compound, space group, case, theory, remark, result, measured
C10H6O6, "C2/c, monoclinic", at 1.5 GPa, rVV10, -, lowest optical phonon at the zone centre (negative if imaginary) 65.81 cm⁻¹, -
AlNiTi6, "Pm-3, cubic", +1% biaxial strain in the (001) plane, DFT-HSE06, -, calculated band gap 0.00 eV, -
Pt2Se6Zr, "C2/m, monoclinic", -, r2SCAN+D3(BJ), -, mean electron mass 0.60 electron masses, -
Nb4Ni3Rh, Pmmm, -, DFT-HSE06, -, density of states within about 0.2 eV of the Fermi level 0.663 states/eV per atom, -
GdO2SSb, "Cm, monoclinic", -, DFT-r2SCAN, -, largest spin moment on one atom 6.752 μB, -
Ca5P8, C2/m, "+2% biaxial strain in the (001) plane, other dimensions held", DFT-r2SCAN, -, mean electron mass 0.52 electron masses, -
Al2SiSe, R-3m, -, DFT-r2SCAN, -, density 3.624 g/cm³; mean distance to the nearest neighbour 2.605 Å; lattice constant a 3.667 Å; lattice constant c 19.01 Å; mean distance from the Al site to its 6 nearest neighbours 2.646 Å, -
HgPb3S6Sn2, "C2/m, monoclinic", -, DFT-PBEsol, -, volume 24.2 Å³ per atom, -
ScTi4Tl5, P4/mmm, -, DFT-r2SCAN, "doubtful: the cells may be in different spin or electronic states, so their differences needn't come from the stated change", density of states within about 0.2 eV of the Fermi level 0.788 states/eV per atom, -
Cu2CdSiTe4, Fmm2, -, TM, -, median energy of the optical transitions 3.371 eV, -
RbVS2, R-3m, -, PET-OMat-S (machine-learned potential), without LO-TO splitting, top optical phonon 288 cm⁻¹, -
O6RuTaTi, "P4_2nm, tetragonal", -, PBEsol+DMFT, -, largest lasting moment of a d shell in the paramagnet 0.910 μB; largest instantaneous moment of a d shell 1.407 μB, -
Sn4SiGe3, Pmm2, -, DFT-HSE06, -, density of states within about 0.2 eV of the Fermi level 0.022 states/eV per atom, -
FeMn6Pt2, "C2/m, monoclinic", -, DFT-r2SCAN, not the ground state, volume 14.9 Å³ per atom, -
IrIn2BiO8, Cmmm, +0.8% biaxial strain in the (001) plane, SevenNet-l3i5 (machine-learned potential), -, "energy relative to the unstrained cell 1.269 meV/atom; mean in-plane stress, positive in tension 1.902 GPa", -
GeO4Zn2, "R-3, rhombohedral", -2% uniaxial strain along [0001], DFT-HSE06, -, volume 13.3 Å³ per atom, unstrained GeO4Zn2 (R-3): volume 13.41 Å³/atom (diffraction)
B4MoNbReV, "Amm2, orthorhombic", -, LAK, -, density of states within about 0.4 eV of the Fermi level 0.400 states/eV per atom, -
AgMnRhSn, "F-43m, cubic", -, LAK, -, volume 17.6 Å³ per atom, -
α-NiS, -, -0.75% biaxial strain in the (0001) plane, DFT (LDA), doubtful, mean Fermi velocity 3.796 10⁵ m/s, -
Ca2ClN, "R-3m, rhombohedral", +4.5% shear strain between [1-100] and [11-20], DFT-PBEsol, -, lowest optical phonon at the zone centre (negative if imaginary) 124.1 cm⁻¹; mean electronic relative permittivity 4.746; long-wavelength refractive index (mean over directions) 2.179, -
Si2SnTi5, "I4/mcm, tetragonal", -, DFT-PBEsol, -, energy of formation -0.67 eV per atom, -
Ag2SmZn, "R-3m, rhombohedral", -, DFT-HSE06, -, net moment 1.46 μB per atom, -
As4Ga4InP, "R3m, rhombohedral", at 2 GPa, evGW0@PBEsol, -, calculated smallest direct gap 1.175 eV, -
Cu9GeHg2, "P4/mmm, tetragonal", -, DFT-r2SCAN, -, density 10.89 g/cm³; mean distance to the nearest neighbour 2.616 Å; lattice constant a 3.793 Å; lattice constant c 11.09 Å; mean distance from the Hg site to its 12 nearest neighbours 2.693 Å, -